tetragonal HfO2, -2.4% (001) biaxial strain; PBEsol (remark: without LO-TO splitting); highest phonon wavenumber at q = 0 (without LO–TO splitting) 725 cm^-1 [measured: unstrained HfO2 (P21/c): highest zone-centre phonon 773 cm⁻¹ (Raman scattering)]
B1 NbC; LDA (remark: without LO-TO splitting); highest phonon wavenumber at q = 0 (without LO–TO splitting) 551 cm^-1 [measured: zone-centre TO phonon 17 THz (zone-centre optical mode, TO and LO not distinguished)]
YAlS3 (Imma); SevenNet-0 (machine-learned potential) (remark: without LO-TO splitting); highest phonon wavenumber at q = 0 (without LO–TO splitting) 390 cm^-1
hcp Mg; PBEsol (remark: without LO-TO splitting); highest phonon wavenumber at q = 0 (without LO–TO splitting) 259 cm^-1 [measured: highest zone-centre phonon 7.23 THz (hcp, 290 K, Γ3+ mode, from force-constant fit to measured phonon data)]
InGaSeTe (R3m), +2.4% (0001) biaxial strain; PET-OMat-S+D3(BJ) (machine-learned potential) (remark: without LO-TO splitting); highest phonon wavenumber at q = 0 (without LO–TO splitting) 240 cm^-1
CsRbCl2 (P4/mmm), -1% biaxial strain in the (001) plane; PBE (remark: without LO-TO splitting); highest phonon wavenumber at q = 0 (without LO–TO splitting) 145 cm^-1
fluorite-type CoSi2, -0.5% uniaxial deformation along [111]; PBE (remark: without LO-TO splitting); highest phonon wavenumber at q = 0 (without LO–TO splitting) 334 cm^-1
CdI2-type SnSe2; MACE-MPA-0+D3(BJ) (machine-learned potential) (remark: without LO-TO splitting); highest phonon wavenumber at q = 0 (without LO–TO splitting) 212 cm^-1